- Nb2O5 (space group C2/c): the study of doping limits (r2SCAN, against HSE06's band edges) E_pin(p-type) − E_VBM 1.77 eV
- SrNi7Al8 (0001) surface (space group R-3m, #166), no spin: r2SCAN specific surface energy 0.93 J m⁻²
- ScGaHfSe4 (space group P21/m, #11): r2SCAN+rVV10 ρ_calc 5.93 g cm⁻³, energy above the lowest-energy combination of other phases 92 meV atom⁻¹, cohesive energy (E_coh) 4.91 eV per atom
- ordered Hg0.25Cd0.75S (210) surface (space group P-43m, #215): r2SCAN+rVV10 specific surface energy 0.58 J m⁻²
- ordered Cs0.25Na0.75InTe2 (space group P4/mcc, #124): r2SCAN+rVV10 ⟨γ⟩_Wulff 0.31 J m⁻², fractional area of the dominant set of symmetry-equivalent faces on the Wulff polyhedron 34 %, flatness of the Wulff construction 1, elongation of the Wulff polyhedron 2.14, Wulff shape sphericity Ψ 0.88, formation energy of a 5 nm nanoparticle -0.683 eV per atom
- alpha-SnS (space group Pnma): r2SCAN atomic volume 25.5 Å^3/atom [expt.: volume = 24.31 Å³/atom (diffraction)]
- BaCu2Si2 (space group I4/mmm), (102) surface: r2SCAN WF 2.94 eV
- La3CuAl2O9 (space group P-3c1, #165), neutral point defect V_O, O-rich: r2SCAN defect formation enthalpy ΔHf 2.15 eV
- Sr2TiGeO6 (space group P4/mmm, #123): r2SCAN calculated bandgap energy 2.21 eV
- Hf2B2O7 (space group Pnma, #62): HSE06 net spin moment 0.00 Bohr magnetons per atom
- Hf25Pd3Ge12 (space group P-31m, #162): r2SCAN G-modulus 69 GPa, Young's modulus E 178 GPa
- PdPtSe2 (space group P42/m, #84): r2SCAN+rVV10 net spin moment 0.00 Bohr magnetons per atom
- Mn3AlN (space group Pm-3m, #221): r2SCAN+rVV10 E_form -0.45 eV per atom
- YAl3C3 (space group P-31m), (2-1-11) surface: r2SCAN specific surface energy 1.40 J m⁻²
- MnGaSbO6 (space group P42nm, #102): r2SCAN+U max. atomic moment 2.64 Bohr magnetons, Js 0.38 T, ferromagnetic stabilization energy relative to the lowest competing magnetic order 1 meV per magnetic atom
- tetragonal ZrO2: r2SCAN net spin moment 0.00 Bohr magnetons per atom